Benchmark for CoNb2O6 (Pbcn)

### Density
| source | value | notes |
|---|---|---|
| r2SCAN+U | 5.52 g/cm³ | calculated |
| measured | 5.56 g/cm³ | - |

### Static dielectric constant
| source | value | notes |
|---|---|---|
| r2SCAN+D3, with HSE06's ε∞ | 24.1 | calculated |
| B3LYP | 25.5 | calculated |
| BLYP | 32.4 | calculated |
| r2SCAN+D4, with HSE06's ε∞ | 24.1 | calculated |
| DFT-PBE | 31.2 | calculated |
| r2SCAN+U and HSE06 | 23.9 | calculated |
| RPBE | 35 | calculated |
| r2SCAN+rVV10, with HSE06's ε∞ | 23.7 | calculated |
| PBE0 | 24 | calculated |
| PBE+U | 28.1 | calculated |
| r2SCAN+U, with HSE06's ε∞ | 23.9 | calculated |
| HSEsol | 22.6 | calculated |
| hybrid DFT (HSE06) | 24.2 | calculated |
| r2SCAN, with HSE06's ε∞ | 24.5 | calculated |
| measured | 18.4 | 298 K, component 11, at 5-500 kHz |

### Volume
| source | value | notes |
|---|---|---|
| RPBE | 11.93 Å³/atom | calculated |
| DFT-PBEsol | 11.03 Å³/atom | calculated |
| PBE+U | 11.72 Å³/atom | calculated |
| PBE0 | 11.34 Å³/atom | calculated |
| revPBE | 11.82 Å³/atom | calculated |
| BLYP | 11.95 Å³/atom | calculated |
| hybrid DFT (HSE06) | 11.34 Å³/atom | calculated |
| r2SCAN+D4 | 11.21 Å³/atom | calculated |
| r2SCAN0 | 11.2 Å³/atom | calculated |
| DFT (r2SCAN) | 11.29 Å³/atom | calculated |
| DFT-PBE | 11.53 Å³/atom | calculated |
| r2SCANh | 11.26 Å³/atom | calculated |
| r2SCAN+rVV10 | 11.18 Å³/atom | calculated |
| HSEsol | 11.03 Å³/atom | calculated |
| measured | 11.32 Å³/atom | diffraction |